Crystal  Symmetry  Case  Functional  Remark  Result  observed
HfPdZn2  F-43m  (110) surface, 8.9 Å film  LDA  -  work function 4.6 eV  -
scheelite-type ScVO4  I41/a  (001) surface, 5.3 Å film  HSE06  -  calculated band gap 4.7 eV  bulk ScVO4 (I41/amd): optical gap 3.49 eV (77 K, lowest band of the luminescence excitation spectrum)
Cu1 Sc1 Se4 Zr1  Imma, #74  neutral missing selenium atom (next to 1 Cu, 1 Sc and 2 Zr), 28-atom host supercell, chemical potentials taken from the elemental phases  MACE-MPA-0 (machine-learned potential)  -  formation energy 2.7 eV  -
Cr1 O4 W1  Cmmm, #65  (010) surface plane, film thickness 13.4 Å  HSE06  not the ground state  calculated band gap 0.0 eV  -
Co1 Fe4 Ge2 Ir1  P-4m2, #115  substitutional silicon impurity at the germanium site, site fraction 1/8  PBEsol  -  substitution energy -0.9 eV  -
rhombohedral LiNbO3  R3c, #161  substitutional tellurium impurity at the lithium site, site fraction 1/8  TM  doubtful: the moment doesn't fit the electron count, so bands are partly filled on this k-mesh  net spin moment of the cell 1.742 μB; largest spin moment on one atom 0.387 μB  -
AuCu3-type UPb3  -  -  PBEsol  not the ground state  calculated band gap 0.0 eV  band gap 0 eV (a metal, no gap)
Cl2 Co2 O4 Sr3  I4/mmm, #139  (101) surface plane, film thickness 7.6 Å  r2SCAN  -  mean distance to the nearest neighbour 2.282 Å; distance between the film's outermost nuclei 7.425 Å; shortest distance between two atoms 1.914 Å  -